DFT-HSE06 predicts that ZnBe2N2 (P-3m1) has an atomic volume of 7.6 Å^3/atom.

r2SCAN+rVV10 gives Zr₃Rh₄Cd₂ (I4/mmm) an atomic volume of 17.6 Å^3/atom.

DFT-r2SCAN predicts that half-Heusler MgCuSb (F-43m) has an atomic volume of 19.7 Å^3/atom. As measured, it has a volume of 19.55 Å³/atom (diffraction).

DFT-r2SCAN predicts that FeCoGeAs (P2₁/c) has an atomic volume of 13.4 Å^3/atom.

DFT-r2SCAN gives Ba₅Al₄SnO₁₃ (P6₃/mmc) an atomic volume of 14.1 Å^3/atom.

DFT-r2SCAN gives Hf₅Cd₂Sn₃B₆ (R3m) an atomic volume of 15.5 Å^3/atom.

DFT-r2SCAN predicts that ThNi₂Si₂ (I4/mmm) has an atomic volume of 15.8 Å^3/atom. In the lab, ThNi2Si2 (I4/mmm) shows a volume of 15.87 Å³/atom (diffraction).

r2SCAN+rVV10 gives BeCN₂ (Pnma) an atomic volume of 7.7 Å^3/atom.

DFT-r2SCAN predicts that NiRhIr2 (P4mm) has an atomic volume of 13.2 Å^3/atom.

DFT-PBE gives BaAu (I41/amd) an atomic volume of 34.4 Å^3/atom. In the lab, BaAu (Pnma) shows a volume of 32.83 Å³/atom (diffraction).

DFT-r2SCAN predicts that SrPdF4 (I4/mcm) has an atomic volume of 15.1 Å^3/atom.

DFT-r2SCAN predicts that SrSi (Pnma) has an atomic volume of 27.6 Å^3/atom. When SrSi (Cmcm) is measured, the volume is 27.64 Å³/atom (diffraction).

DFT-PBEsol predicts that CaHPO₄ (P2₁) has an atomic volume of 11.3 Å^3/atom. As measured, CaHPO4 (P1) has a volume of 11.05 Å³/atom (diffraction).

r2SCAN+rVV10 gives Ba₂TeCl₂ (P3̄m1) an atomic volume of 36.6 Å^3/atom.

DFT-PBEsol predicts that KNaRu₃As₃ (P4mm) has an atomic volume of 20.1 Å^3/atom.

r2SCAN+rVV10 gives Zn₃TeSe₂ (P3m1) an atomic volume of 24.3 Å^3/atom.